GaAl3AsPSb2 (No. 8) by r2SCAN → mh* (harmonic average over directions) 0.200 m_0, G_Hill 39.56 GPa, Hill-averaged Young's modulus 98.90 GPa, alloy formation enthalpy from the Cm parent compounds GaAl3As2Sb2 and GaAl3P2Sb2 -2.031 meV/atom, ν (Hill average) 0.250, empirical Vickers hardness estimate 5.974 GPa
KLi2Au3P2 (No. 166) by SevenNet-0+D3(BJ) (machine-learned potential) → heat of formation -0.41 eV/atom
Ta7Mo (No. 2) by PBEsol → density of states within about 0.4 eV of the Fermi energy 1.196 states/eV per atom
UIr2Si2 (No. 139) by MS-B86bl → density of states within about 0.4 eV of the Fermi energy 0.975 states/eV per atom, maximum local spin moment 1.825 Bohr magnetons; vs experimental value: UIr2Si2 (P4/nmm): ordered moment = 0.1 μB (for U, neutron diffraction)
MgPd4Sb (C2/m), neutral Pd-on-Mg antisite, 36-atom cell by r2SCAN → density of states within about 0.4 eV of the Fermi energy 0.396 states/eV per atom
Nb8Ir (No. 139), (100) facet, 14.5 Å thick film by PBEsol → electron work function 3.85 eV
BeZnSe2 (No. 115), neutral Be antisite on the Zn site (Be_Zn), relative to the pure elements, supercell of 32 atoms by PBEsol → E_f -0.24 eV
MgAl2Se4 (No. 111), neutral Se antisite on the Mg site (Se_Mg), relative to the pure elements, supercell of 28 atoms by rev-vdW-DF2 (remark: doubtful: it includes the strain energy of another functional's geometry) → E_f 3.88 eV
NbW3Mo2 (No. 74) by PET-OMat-S (machine-learned potential) → heat of formation -0.06 eV/atom
IrNi5 (P-62m), neutral Ni vacancy (next to 3 Ir and 9 Ni), 36-atom cell, Ir-rich by PET-OMat-S (machine-learned potential) → E_f 1.59 eV
CuIn2AsTe2 (No. 119), (100) facet, 8.7 Å thick film by HSE12 → electron affinity (EA) 3.87 eV
Ca3Cu2Ga9 (No. 71) by PBEsol → heat of formation -0.42 eV/atom
Hf2Rh2Au (P4/mbm) by MACE-MPA-0 (machine-learned potential) → G_Hill 34.00 GPa, Hill-averaged Young's modulus 94.71 GPa, elastic modulus C11 172.0 GPa, elastic modulus C12 152.7 GPa, elastic modulus C13 125.2 GPa, elastic modulus C33 178.4 GPa
1T-titanium diselenide (No. 164), Mo replacing Ti (Mo_Ti), site fraction 1/9 by rVV10 → substitutional energy 2.39 eV
LiNbO3-type ZnTiO3 (R3c), Ir substituting for Zn, 1 in 8 by optB86b-vdW (remark: doubtful: it includes the strain energy of another functional's geometry) → substitutional energy 3.82 eV
Sc2Co3Pt (No. 166) by WC → density of states within about 0.4 eV of the Fermi energy 1.045 states/eV per atom, spin polarization near EF -29.81 %, maximum local spin moment 0.947 Bohr magnetons
CsCl-type RuSi (Pm-3m), Sb substituting for Si, 1 in 16 by PBEsol (remark: doubtful) → substitutional energy 2.76 eV
LaYAgZn (No. 216), Ni replacing Ag (Ni_Ag), site fraction 1/8 by PBEsol → density of states within about 0.4 eV of the Fermi energy 0.981 states/eV per atom
RbAgS3 (No. 15) by r2SCAN → me* 0.49 m_0
Zr6IrSn2 (No. 189), Sb replacing Sn (Sb_Sn), site fraction 1/6 by MVS → density of states within about 0.4 eV of the Fermi energy 0.825 states/eV per atom
Pb2CGe (No. 160) by r²SCAN+rVV10 → density of states within about 0.4 eV of the Fermi energy 0.243 states/eV per atom
CdHgZn2Se4 (No. 6) by PBEsol (remark: doubtful: the gap is so narrow that the bands may be inverted) → me* 0.03 m_0
Ta3AlB8 (P6/mmm), neutral Al vacancy, 48-atom cell, from the pure elements by PBEsol (remark: doubtful) → E_f -0.01 eV
TaSSe, Cl substituting for S in a sheet, 1 in 12 by PBEsol (remark: doubtful) → electron work function 5.64 eV